Measurements on BaO2 (I4/mmm) find a highest zone-centre phonon of 843 cm⁻¹ (powder, Raman). Within DFT (PBEsol), tetragonal barium peroxide (remark: without LO-TO splitting) is found to have a highest optical phonon frequency at Γ of 919 cm^-1.
VWSi4 in Cmmm was studied in r2SCAN meta-GGA, where its enthalpy of formation equals -0.36 eV/atom.
Within DFT (PBEsol), ScGaAl2N4 in P-42m (+1.2% biaxial strain in the (001) plane) is found to have a compression modulus of 174 GPa.
Within DFT (PBE), V2C (divanadium carbide) in P-3m1 is found to have a density of states N(E) averaged over approximately EF ± 0.2 eV of 0.522 states/eV per atom.